formula; space group; case; theory; remark; result; experimental value
zincochromite (zinc chromite); -; cell and ions relaxed in r2SCAN+U; G₀W₀@r²SCAN+U with spin-orbit coupling; -; calculated band gap 4.3 eV; -
tetragonal bismuth oxychloride; P4/nmm; -; LAK; without LO-TO splitting; top zone-centre optical mode 476 cm^-1; -
potassium niobate; Pm-3m; -; revTPSS; -; mean atomic volume 13 Å^3/atom; KNbO3 (P4mm): volume 12.98 Å³/atom (diffraction)
gamma-copper(I) bromide; -; geometry optimized with r2SCAN; r²SCAN0; -; calculated band gap 3.2 eV; band gap 3.0 eV (zincblende, direct, approximate)
312 MAX phase Ti3GeC2; -; -; PBE+D3; -; mean atomic volume 12 Å^3/atom; -
Cs2ZnGe3Te8; P212121; on the r2SCAN+rVV10 structure; HSE06 with spin-orbit coupling; -; calculated Eg^dir 1.04 eV; band gap 1.07 eV (orthorhombic)
Y5Pb3; P63/mcm; -; rev-vdW-DF2; -; "cell parameter a 9.004 Å; cell length c 6.595 Å"; -
pyrite-type silicon diphosphide; -; -; HSE06+D3; -; calculated band gap 0.0 eV; SiP2 (phase not stated): band gap 2.0 eV
reedmergnerite (NaSi3BO8); -; -; RPBE; -; "G_iso 44.7 GPa; tensile modulus (isotropic) 109 GPa; effective isotropic Poisson ratio 0.215; c11 204 GPa; c12 11.5 GPa; c13 41.3 GPa"; -
Ti2CS; P63/mmc; -; HSEsol; -; bulk modulus K 211 GPa; bulk modulus 191 GPa (powder, 298 K, high-pressure XRD)
Rh2Gd; Fd-3m; -; HSEsol; -; mean atomic volume 17 Å^3/atom; -
alpha-manganese arsenide; P63/mmc; -; HSE06+D3; -; total magnetic moment per atom 2.0 μB per atom; saturation moment per atom 1.7 μB (NiAs type, extrapolated to 0 K, magnetization)